{"formula": "YVO4 (yttrium orthovanadate)", "sg": "I41/amd, No. 141", "case": "under biaxial strain of +1% in the (100) plane", "expt.": "unstrained YVO4 (I41/amd): volume 13.28 Å³/atom (diffraction)", "xc": "DFT-PBEsol", "average volume per atom [Å³ per atom]": 13.3}
{"formula": "Sr5N2Se2", "sg": "C2/m, No. 12", "case": "under biaxial strain of +1.5% in the (001) plane", "xc": "DFT-HSE06", "average volume per atom [Å³ per atom]": 27.0}
{"formula": "La3Ga4Sn2", "sg": "C2/m, No. 12", "xc": "DFT-r2SCAN", "average volume per atom [Å³ per atom]": 25.9}
{"formula": "Hf2ScN", "sg": "P63/mmc, No. 194", "xc": "PET-MAD-S 1.6 (machine-learned potential)", "average volume per atom [Å³ per atom]": 17.8}
{"formula": "Ba3BiO", "sg": "Pm-3m, No. 221", "case": "under biaxial strain of +1% in the (111) plane", "xc": "WC", "average volume per atom [Å³ per atom]": 31.6}
{"formula": "CdBi2S4", "sg": "R-3m, No. 166", "case": "-1.5% [1-100] uniaxial strain", "xc": "r2SCAN+D3(BJ)", "average volume per atom [Å³ per atom]": 24.2}
{"formula": "Ac2SiI2", "sg": "P-3m1, No. 164", "xc": "rev-vdW-DF2", "average volume per atom [Å³ per atom]": 40.8}
{"formula": "CsKTeSe", "sg": "P3m1, No. 156", "xc": "PET-MAD-S 1.6+D3(BJ) (machine-learned potential)", "average volume per atom [Å³ per atom]": 43.3}
{"formula": "Sr2GeO4 (strontium orthogermanate)", "sg": "I4/mmm, No. 139", "xc": "MACE-MPA-0 (machine-learned potential)", "average volume per atom [Å³ per atom]": 13.4}
{"formula": "Y2Ru2O7 (yttrium ruthenate)", "sg": "Fd-3m, No. 227", "case": "-1% [001] uniaxial strain", "xc": "PET-OMat-S (machine-learned potential)", "average volume per atom [Å³ per atom]": 12.0}
{"formula": "MnFeRhGe", "sg": "F-43m, No. 216", "case": "under biaxial strain of -1.6% in the (111) plane", "xc": "DFT-r2SCAN", "average volume per atom [Å³ per atom]": 12.4}
{"formula": "Co4Ni3Pd", "sg": "P-6m2, No. 187", "xc": "DFT-PBEsol", "average volume per atom [Å³ per atom]": 11.0}
{"formula": "Cu2HgGeSe3Te", "sg": "Cm", "xc": "DFT-PBEsol", "average volume per atom [Å³ per atom]": 24.0}
{"formula": "ScZr5", "sg": "Cm", "case": "at 2 GPa", "xc": "DFT-r2SCAN", "average volume per atom [Å³ per atom]": 23.0}
{"formula": "FeMn3Ni3", "sg": "R3m, No. 160", "case": "+0.8% [0001] uniaxial strain", "xc": "DFT-r2SCAN", "average volume per atom [Å³ per atom]": 10.4}
{"formula": "YIn5AlN7", "sg": "R3m, No. 160", "case": "under biaxial strain of -1% in the (0001) plane", "xc": "PET-OMAD-S (machine-learned potential)", "average volume per atom [Å³ per atom]": 12.0}
{"formula": "In3Ga2BP6", "sg": "P3m1", "xc": "SG4", "average volume per atom [Å³ per atom]": 21.1}
{"formula": "Ba2PtNi3", "sg": "R-3m, No. 166", "case": "+2% [0001] uniaxial strain", "xc": "PET-OMat-S (machine-learned potential)", "average volume per atom [Å³ per atom]": 19.6}
{"formula": "TiRhCuSn", "sg": "F-43m", "xc": "DFT-PBEsol", "average volume per atom [Å³ per atom]": 15.1}
{"formula": "Ti3Cr2", "sg": "R-3m, No. 166", "xc": "SOGGA11", "average volume per atom [Å³ per atom]": 15.5}
{"formula": "PtAu4Cu3", "sg": "Pmmm", "xc": "EAM (force field)", "average volume per atom [Å³ per atom]": 14.7}
{"formula": "Hf3Zr3CoSb2", "sg": "P-62m, No. 189", "xc": "r2SCAN+rVV10", "average volume per atom [Å³ per atom]": 20.6}
{"formula": "Y8Fe", "sg": "P-62m", "xc": "DFT-PBEsol", "average volume per atom [Å³ per atom]": 27.9}
{"formula": "LaAu4Pb3", "sg": "P4/mmm, No. 123", "xc": "PET-OMAD-S (machine-learned potential)", "average volume per atom [Å³ per atom]": 25.1}
{"formula": "Zr3GeAs", "sg": "Cmcm, No. 63", "xc": "DFT-r2SCAN", "average volume per atom [Å³ per atom]": 21.2}
{"formula": "MgSc2GeO6", "sg": "R3", "xc": "MS0", "average volume per atom [Å³ per atom]": 10.7}
{"formula": "PtPdAgGa", "sg": "P4mm, No. 99", "xc": "DFT (LDA)", "average volume per atom [Å³ per atom]": 14.6}
{"formula": "SiH2Br2", "sg": "C2/c, No. 15", "case": "P = 2 GPa", "xc": "r2SCAN+D3(BJ)", "average volume per atom [Å³ per atom]": 18.8}
{"formula": "C18H10Cl2N2O4", "sg": "P21/c", "case": "at 1.5 GPa", "expt.": "C18H10Cl2N2O4 (P21/c) at ambient pressure: volume 10.73 Å³/atom (300 K, diffraction)", "xc": "r2SCAN+rVV10", "average volume per atom [Å³ per atom]": 9.2}
{"formula": "NbVI6", "sg": "P-31m, No. 162", "xc": "rev-vdW-DF2", "average volume per atom [Å³ per atom]": 34.7}
{"formula": "Ti4Co2CuIn4", "sg": "P2/m, No. 10", "xc": "BEEF-vdW", "average volume per atom [Å³ per atom]": 17.6}
{"formula": "Hg8S6TeSe", "sg": "Pm, No. 6", "xc": "DFT-r2SCAN", "remark": "doubtful: two programs disagree under PBEsol", "average volume per atom [Å³ per atom]": 27.7}